Simulation summary

We ran rev-vdW-DF2 on Ga₃AlN₄ (space group R3m) (under uniaxial strain of -1.6% in the [112̄0] direction) and found that its calculated band gap is 2.05 eV. When Ga3AlN4 (alloy, P63mc) is measured, the band gap is 3.95 eV (film, 106 nm, 300 K, spectroscopic ellipsometry).

We ran r2SCAN0 on Zn₂SeTe (space group R3m) (+2% (0001) biaxial strain) and found that its calculated band gap is 2.45 eV. Experiment gives unstrained ZnSe0.5Te0.5 (alloy, F-43m) a band gap of 2.3 eV.

We ran GGA-PBEsol on AuAgIn3Sn (space group Pmm2) and found that its calculated band gap is 0.00 eV.

When AgBO2 (space group C2/c) is calculated with HSE06+D3, the calculated band gap is 3.26 eV.

We ran GW (G0W0 from r2SCAN) on ScKTe₂ (space group P3̄m1) (same cell size and shape as ScAgTe₂) and found that its calculated band gap is 1.76 eV.

We ran GW (G0W0 from HSE06) on YCd₂SbO₆ (space group R3) (same cell size and shape as YCd₂BiO₆) and found that its calculated band gap is 3.75 eV.

We ran r2SCANh on CsKCd₂SPo₂ (space group Cm) (+2.4% (001) biaxial strain) and found that its calculated band gap is 1.87 eV.

We ran r²SCAN on Ta₂Mo₅ (space group I4/mmm) and found that its calculated band gap is 0.00 eV.

When Ga₃BP₄ (space group P4̄m2) ((001) biaxial strain, ε∥ = +2.25%, ε⊥ = 0) is calculated with GW (G0W0 from HSE06), the calculated band gap is 1.70 eV.

When body-centered cubic columbium (under uniaxial strain of +0.75% in the [001] direction) is calculated with PBEsol+DMFT, the calculated band gap is 0.00 eV. As measured, unstrained Nb (Im-3m) has a band gap of 0 eV (a metal, no gap).

We ran LDA on HfTaNbC₃ (space group Imm2) (under uniaxial strain of -1% in the [100] direction) and found that its calculated band gap is 0.00 eV.

We ran HISS on Al₃In₅ (space group Amm2) and found that its calculated band gap is 0.00 eV.